DFT results

Within DFT-HSE06, As1 Cu1 O1 Sm1 in P4/nmm (remark: 4f levels left out) is found to have a calculated energy band gap of 0.00 eV.
Within DFT-HSE06, orthorhombic germanium selenide is found to have a calculated energy band gap of 0.92 eV. Measurements on it find a band gap of 1.2 eV (optical).
Al1 Cd2 Cu1 S3 Se1 in Cm was studied in DD-r²SCANH with spin-orbit coupling, where its calculated energy band gap equals 2.44 eV.
bismuth niobate in P-1 was studied in DFT-HSE06, where its calculated energy band gap equals 3.83 eV. Measurements on it find a band gap of 3.36 eV (powder, diffuse reflectance).
Cs2SnO3 in Cmcm was studied in DFT-HSE06, where its calculated energy band gap equals 4.22 eV.
B4 C16 Fe1 N16 Zn1 in P-3m1 was studied in DFT-HSE06, where its calculated energy band gap equals 5.00 eV.
Cd4TeSe3 in Pmm2 was studied in an optimally tuned hybrid with spin-orbit coupling, where its calculated energy band gap equals 1.57 eV.
Within DFT-HSE06, Li2 O6 Te1 Ti1 in Pnn2 is found to have a calculated energy band gap of 4.25 eV. In experiments on Li2 O6 Te1 Ti1 (Pnn2), the band gap is 3.67 eV.
Within DFT-HSE06, O5 Pb2 U1 in P21/c is found to have a calculated energy band gap of 3.01 eV.
Within DFT-HSE06, Be2 Cu1 Ga1 S4 in I-42m is found to have a calculated energy band gap of 3.39 eV.
As1 Cu1 Ge1 S1 in Cc was studied in DFT-HSE06, where its calculated energy band gap equals 0.98 eV.
YInS3 in Pnma was studied in DFT-HSE06, where its calculated energy band gap equals 2.60 eV.
Cu1 N2 Zr4 in Cmcm was studied in DFT-HSE06, where its calculated energy band gap equals 0.00 eV.
Within DFT-HSE06, Cd2 S4 Si1 in I-4 is found to have a calculated energy band gap of 3.07 eV.
F48 Fe1 Ge3 S8 in C2/m was studied in DFT-HSE06, where its calculated energy band gap equals 2.55 eV.
CaYCuSe3 in Cmcm was studied in DD-r²SCANH with spin-orbit coupling, where its calculated energy band gap equals 2.06 eV.
Pb3O4 in P42/mbc was studied in DFT-HSE06, where its calculated energy band gap equals 2.09 eV. Experiment gives Pb3O4 (P42/mbc) a band gap of 2.25 eV (red lead).
Within r²SCANh, Mg16Sn8Ge8SbP31 in P1 is found to have a calculated energy band gap of 2.23 eV.
MgIrO4 in P2/c was studied in DFT-HSE06, where its calculated energy band gap equals 1.67 eV.
ordered BeGe0.5Si0.5N2 in I-4 was studied in DD-RSH-CAM with spin-orbit coupling, where its calculated energy band gap equals 5.50 eV.
Mg2CdZnTe4 in I-42m was studied in G0W0 with spin-orbit coupling, where its calculated energy band gap equals 2.69 eV.
Within DFT-HSE06, chalcopyrite BeSnAs2 is found to have a calculated energy band gap of 1.33 eV.
Within DFT-HSE06, La8 Lu1 O24 Sc7 in P-1 is found to have a calculated energy band gap of 5.88 eV.
thallium calcium bromide in Cmcm was studied in DFT-r2SCAN, where its calculated energy band gap equals 4.19 eV.